LAK gives rock-salt niobium carbide (remark: without LO-TO splitting) a maximum zone-center phonon frequency (no LO-TO splitting) of 495 1/cm. In the lab, it shows a zone-centre TO phonon of 17 THz (zone-centre optical mode, TO and LO not distinguished). PET-MAD-S 1.6 (machine-learned potential) gives GaAl3B2N6 (P3m1) a ΔH$_{f}$ of -1.06 eV per atom. DFT (PBEsol) gives RuFe intermetallic (Cmmm) a volume of 12.6 Å^3/atom. hybrid DFT (HSE06) predicts that ScNbO$_{4}$ (scandium niobate) (P$\bar{4}$m2) (under 3 GPa) has a calculated min. direct gap of 3.629 eV. Measurements on ScNbO4 (P2/c) find an optical gap of 4.8 eV (from a fit with excitons, not a Tauc plot, at room temperature, by diffuse reflectance, on a powder). DFT (PBEsol) gives La$_{2}$CuVO$_{6}$ (lanthanum copper vanadium oxide) (P4/mmm) a unit-cell edge length a of 3.779 Å, a length of lattice vector c of 8.074 Å, a crystal density of 7.032 g/cc and a ⟨d$_{NN}$⟩ of 2.041 Å. PET-OMat-S (machine-learned potential) predicts that MnFe$_{2}$Ni$_{9}$ intermetallic (Cmmm) has a bulk modulus K of 173 GPa. DFT (PBE) predicts that HfGeO$_{4}$ (hafnium germanate) (Cmmm) (remark: doubtful: it includes the strain energy of another functional's geometry) has a ΔH$_{f}$ of -2.45 eV per atom. PBE+D3(BJ) gives MoNbS$_{2}$Se$_{2}$ (P$\bar{6}$m2) a unit-cell edge length a of 3.290 Å, a length of lattice vector c of 12.22 Å, a crystal density of 5.958 g/cc, a ⟨d$_{NN}$⟩ of 2.496 Å, a distance from sulfur to the closest atom in its first coordination shell of 2.463 Å and a longest center-to-vertex distance in the S coordination polyhedron of 2.463 Å. DFT (PBEsol) predicts that B1 vanadium carbide (biaxially strained by -1.6% in the (001) plane) (remark: without LO-TO splitting) has a maximum zone-center phonon frequency (no LO-TO splitting) of 621 1/cm. DFT (PBE) predicts that a 2D slab of GaSe (gallium selenide) (same cell size and shape as GaS) has a VBM depth below vacuum of 5.82 eV. DFT (PBE) predicts that Ca$_{2}$ZrHfO$_{6}$ (calcium zirconium hafnium oxide) (I4/m) (remark: doubtful) has a hole conductivity effective mass (directional harmonic mean) of 0.809 m0. AM05 gives AgTlTe (silver thallium telluride) (Pnma) an electron band mass of 0.18 m0. vdW-DF2 predicts that KScNb$_{2}$O$_{6}$ (potassium scandium niobium oxide) (P4/mmm) has a density of states within about 0.2 eV of the Fermi energy of 0.536 states/eV per atom. r2SCAN+SOC predicts that Y$_{2}$CoGa$_{8}$ intermetallic (P4/mmm) (biaxially strained by +2.4% in the (110) plane) has a volume of 18.4 Å^3/atom. DFT (PBEsol) predicts that LaNi2P2 (I4/mmm) (+2% uniaxial strain along [110]) has a density of states within about 0.2 eV of the Fermi energy of 0.389 states/eV per atom. DFT (PBE) predicts that 2H-copper gallium oxide (+3% biaxial strain parallel to (0001), zero out-of-plane strain) has a ⟨d$_{NN}$⟩ of 1.930 Å, a distance from oxygen to the closest atom in its first coordination shell of 1.887 Å and a longest center-to-vertex distance in the O coordination polyhedron of 2.059 Å.